Simulation summary

## CaHfO3 (space group #63), Na dopant on a Ca site (Na(Ca)) (4-fold site), substituted fraction x = 1/8
GGA-PBEsol results
calculated widest gap in the density of states around E_F: 3.994 eV
calculated E_LUMO − E_HOMO: 0.000 eV

## MgCd5Te6 (space group #146), neutral Te vacancy (V(Te)) (site 1 of 4), 24-atom supercell
HISS results
calculated widest gap in the density of states around E_F: 1.917 eV
calculated E_LUMO − E_HOMO: 1.917 eV

## Rb2SrCdAs2 (space group #115), neutral Rb vacancy (V(Rb)), 24-atom supercell
MS1 results
calculated widest gap in the density of states around E_F: 0.724 eV
calculated E_LUMO − E_HOMO: 0.000 eV

## MgCu2SiSe4 (space group Pmn21), Pb substituting for Si, 1 in 4
RS-DDH+SOC results
calculated widest gap in the density of states around E_F: 1.246 eV
calculated E_LUMO − E_HOMO: 1.246 eV

## NaBiTi2O6 (space group #99)
r2SCAN+D3(BJ)-ATM results
calculated widest gap in the density of states around E_F: 2.817 eV
calculated E_LUMO − E_HOMO: 2.817 eV
expt.: Bi0.5Na0.5TiO3 (rhombohedral perovskite, R3c): band gap = 3.3 eV

## GaPO2S2 (space group #1), neutral interstitial Cu atom (Cu(i)), 36-atom supercell
SCAN+rVV10 results
remark: doubtful
calculated widest gap in the density of states around E_F: 0.796 eV

## YTl2InBr6 (space group R3)
DD-r2SCANH results
calculated widest gap in the density of states around E_F: 4.822 eV
calculated E_LUMO − E_HOMO: 4.822 eV

## AgC4N3 (space group Ima2), Hg substituting for Ag, 1 in 4
LDA results
calculated widest gap in the density of states around E_F: 1.158 eV
calculated E_LUMO − E_HOMO: 0.000 eV

## K2H6SnO6 (space group #148)
WC results
calculated widest gap in the density of states around E_F: 3.865 eV
calculated E_LUMO − E_HOMO: 3.865 eV

## Pb5SnS5Te (space group #8), neutral Pb interstitial (Pb(i)), 36-atom supercell
HSE results
calculated widest gap in the density of states around E_F: 0.643 eV
calculated E_LUMO − E_HOMO: 0.321 eV

## NaFeSO4F (space group P-1), H substituting for O (site 4 of 4), 1 in 16
r2SCAN+rVV10 results
calculated widest gap in the density of states around E_F: 0.695 eV
calculated E_LUMO − E_HOMO: 0.438 eV

## ordered PtS0.5Se1.5, P dopant on a Se site (P(Se)) (site 2 of 2) in a sheet, substituted fraction x = 1/12
HSE results
calculated widest gap in the density of states around E_F: 1.386 eV
calculated E_LUMO − E_HOMO: 0.000 eV

## Cd3Ga2HfO8 (space group #8)
TM results
calculated widest gap in the density of states around E_F: 1.196 eV
calculated E_LUMO − E_HOMO: 1.196 eV

## Ba2ZrTiO6 (space group P4mm)
RS-DDH results
calculated widest gap in the density of states around E_F: 4.347 eV
calculated E_LUMO − E_HOMO: 4.347 eV
expt.: Ba2ZrTiO6 (alloy, Pm-3m): band gap = 3.3 eV (diffuse reflectance)

## BaCu3InS4 (space group #40), Ga dopant on an In site (Ga(In)), substituted fraction x = 1/4
HSE results
calculated widest gap in the density of states around E_F: 2.137 eV
calculated E_LUMO − E_HOMO: 2.137 eV
expt.: undoped BaCu3InS4 (Ama2): band gap = 2.02 eV (UV-vis diffuse reflectance)

## Ba3CaRu2O9 (space group #194)
r2SCANh results
remark: not the ground state
calculated widest gap in the density of states around E_F: 1.496 eV
calculated E_LUMO − E_HOMO: 1.496 eV
largest local spin magnetic moment μ_spin: 1.354 μ_B